Calculations on Al$_2$LaPtGa (#107) with PET-MAD-S 1.6 (machine-learned potential) yield a stiffness matrix element C44 of 45.32 GPa, a Poisson's ratio (Hill) of 0.291, a polycrystalline longitudinal sound velocity of 4.142 km/s, an isotropic aggregate V$_S$ of 2.248 km/s and a Debye temperature from elastic constants of 274.9 K.
Calculations on NbRuRhPt (#47) with DFT-LDA yield a mean atomic volume of 14.2 Å³ per atom.
With r2SCAN meta-GGA, we obtain for NiAu$_4$Cd (#123) an electronic density of states near the Fermi level (within about 0.2 eV) of 0.436 states/eV per atom.
With DFT (PBEsol), we obtain for NiAuIn (#74) an electron-phonon coupling parameter of 0.293 and an electron mean free path λ (300 K) of 7.216 nm.
In experiments on unstrained Ag (Fm-3m), the band gap is 0 eV (a metal, no gap). With PBEsol+D3(BJ), we obtain for hcp Ag (#194) (+2.25% shear strain between [11-20] and [0001]) a calculated band-gap energy of 0.00 eV.
With r2SCAN meta-GGA, we obtain for Ba2Y2Ag2S4TeSe (Amm2) an electron effective mass m* of 0.82 mₑ.
With DFT (PBEsol), we obtain for SmGaSe2 (Pm) a calculated band-gap energy of 0.00 eV.
With r2SCAN-L, we obtain for TiRh$_5$ (#65) an electronic density of states near the Fermi level (within about 0.2 eV) of 1.118 states/eV per atom.
Experimentally, Mo2CoB2 (Immm) has a = 3.166, b = 4.568, c = 7.091 Å (powder XRD, on the paper's own axes). Calculations on Mo$_2$CoB$_2$ (#71) (+0.5% biaxial strain in the (001) plane) with r2SCAN meta-GGA yield a lattice parameter along the a axis of 3.171 Å, a unit-cell parameter b of 4.560 Å, a unit cell dimension c of 7.055 Å, a density of 8.870 g/cm3, an avg. NN distance r$_{NN}$ of 2.095 Å and a shortest B nearest-neighbour distance of 1.876 Å.
Calculations on PdPt$_5$Ge$_3$ (#38) with DFT-LDA yield an electronic density of states near the Fermi level (within about 0.4 eV) of 0.228 states/eV per atom.
Calculations on Ca2CuZn3 (R-3m) with r2SCAN+SOC yield a ΔE$_f$ of -0.22 eV/atom.
Calculations on Zr$_2$RuSi$_2$ (#71) with MACE-MPA-0 (machine-learned potential) yield a wavenumber of the lowest-lying optical phonon at the Brillouin zone centre (negative if imaginary) of 122.9 1/cm.
Calculations on GaAl$_3$ (#65) with PBEsol+D3(BJ) (remark: doubtful) yield a Fermi velocity averaged over the Fermi surface of 11.85 10⁵ m/s.
With PET-OMat-S (machine-learned potential), we obtain for GaAlNP (#156) a stiffness matrix element C44 of 41.73 GPa, a Poisson's ratio (Hill) of 0.275, a Vickers hardness predicted by an empirical model of 7.857 GPa, a polycrystalline longitudinal sound velocity of 6.740 km/s, an isotropic aggregate V$_S$ of 3.753 km/s and a Debye temperature from elastic constants of 494.6 K.
With PET-OMat-S (machine-learned potential), we obtain for LiScSSe (P3m1) a Hill shear modulus of 13.93 GPa, a VRH-averaged elastic modulus E of 38.08 GPa, a stiffness matrix element C11 of 95.82 GPa, a stiffness matrix element C12 of 29.70 GPa, a stiffness matrix element C13 of 26.06 GPa and a stiffness matrix element C33 of 76.60 GPa.
With PET-OMAD-S (machine-learned potential), we obtain for InGa4P4Sb (Cm) a mean atomic volume of 22.6 Å³ per atom.